Q: What does DD-RSH-CAM give for the Sb_S defect (site 3 of 3) in Ag2SiS3 (space group P21/c) (site fraction 1/12) (remark: doubtful)?
A: The theoretical width of the largest electronic gap close to E_F is 1.233 eV.

Q: What does HSE06+D3(BJ) give for Sb substituting for S (site 2 of 4) in In7GaSe4S4 (space group P3m1) (1 in 12)?
A: The theoretical width of the largest electronic gap close to E_F is 0.638 eV and the theoretical ε(lowest unoccupied) − ε(highest occupied) is 0.000 eV.

Q: What does BEEF-vdW give for Ba3Ga3Si2NbO14 (space group P321)?
A: The theoretical width of the largest electronic gap close to E_F is 3.627 eV and the theoretical ε(lowest unoccupied) − ε(highest occupied) is 3.627 eV.

As measured, undoped SrGa2Te4 (I4/mcm) has a band gap of 0.93 eV (powder, 295 K, diffuse reflectance).
Task: estimate the hybrid DFT (HSE06) result for Ba substituting for Sr in SrGa2Te4 (space group Cccm) (1 in 4).
Answer: theoretical width of the largest electronic gap close to E_F 1.214 eV and theoretical ε(lowest unoccupied) − ε(highest occupied) 1.214 eV

Q: What does hybrid DFT (HSE06) give for the Ge_Te^0 defect in Cu2CdGeS2Te2 (space group Fmm2) (supercell size: 32 atoms)?
A: The theoretical width of the largest electronic gap close to E_F is 0.554 eV and the theoretical ε(lowest unoccupied) − ε(highest occupied) is 0.554 eV.

Task: estimate the DFT-LDA result for the V_Ge^0 defect in AgAlGeS4 (space group I-4) (supercell size: 35 atoms).
Answer: theoretical width of the largest electronic gap close to E_F 1.774 eV and theoretical ε(lowest unoccupied) − ε(highest occupied) 1.774 eV

In the lab, MgCr2O4 (I41/amd) shows an ordered moment of 1.63 μB (for Cr, neutron powder diffraction). In the lab, MgCr2O4 (Fd-3m) shows an optical gap of 1.95 eV (nanostructure, diffuse reflectance).
Q: What does hybrid DFT (HSE06) give for magnesium chromite (space group I41/amd)?
A: The theoretical width of the largest electronic gap close to E_F is 4.398 eV, the theoretical ε(lowest unoccupied) − ε(highest occupied) is 4.398 eV and the largest atomic spin magnetic moment is 2.879 μ_B.

Task: estimate the DFT-LDA result for a neutral Sc vacancy in Mg2ScSbO6 (space group R3) (40-atom cell).
Answer: theoretical width of the largest electronic gap close to E_F 3.205 eV and theoretical ε(lowest unoccupied) − ε(highest occupied) 0.117 eV

Task: estimate the TASK result for the P_Se defect (site 3 of 4) in Ga8Te3Se4S (space group P1) (site fraction 1/8) (remark: doubtful: the moment doesn't fit the electron count, so bands are partly filled on this k-mesh).
Answer: theoretical width of the largest electronic gap close to E_F 1.136 eV and theoretical ε(lowest unoccupied) − ε(highest occupied) 0.000 eV

Q: What does DD-r²SCANH give for the Ta_Cu^0 defect (site 2 of 2) in potassium copper tantalum selenide (KCu2TaSe4) (space group Pm) (supercell size: 32 atoms)?
A: The theoretical width of the largest electronic gap close to E_F is 1.856 eV and the theoretical ε(lowest unoccupied) − ε(highest occupied) is 1.856 eV.

Q: What does WC give for the V_Cl^0 defect in a sheet of LaH2Cl (supercell size: 72 atoms)?
A: The theoretical width of the largest electronic gap close to E_F is 1.522 eV and the theoretical ε(lowest unoccupied) − ε(highest occupied) is 0.351 eV.

Experiment gives undoped V2O5 (Pmmn) a band gap of 2.23 eV.
Q: What does PBE0 give for the As_V defect in B-divanadium pentoxide (space group C2/c) (site fraction 1/8) (remark: doubtful: the cell isn't fully relaxed)?
A: The theoretical width of the largest electronic gap close to E_F is 3.874 eV and the theoretical ε(lowest unoccupied) − ε(highest occupied) is 3.874 eV.

Q: What does HISS give for magnesium mercury zinc sulfide (MgHg2ZnS4) (space group P3m1)?
A: The theoretical width of the largest electronic gap close to E_F is 1.774 eV and the theoretical ε(lowest unoccupied) − ε(highest occupied) is 1.774 eV.

Task: estimate the evGW@r²SCAN result for In substituting for Al in Ba3AlN3 (space group P63/m) (1 in 6).
Answer: theoretical width of the largest electronic gap close to E_F 0.523 eV and theoretical ε(lowest unoccupied) − ε(highest occupied) 0.523 eV

Q: What does HISS give for Al2PAs (space group R3)?
A: The theoretical width of the largest electronic gap close to E_F is 1.810 eV and the theoretical ε(lowest unoccupied) − ε(highest occupied) is 1.810 eV.

Experiment gives undoped ZnGeP2 (I-42d) a band gap of 2.2 eV.
Task: estimate the DFT (PBEsol) result for the Sn_Ge defect in chalcopyrite zinc germanium diphosphide (space group I-42d) (site fraction 1/16).
Answer: theoretical width of the largest electronic gap close to E_F 1.069 eV and theoretical ε(lowest unoccupied) − ε(highest occupied) 1.069 eV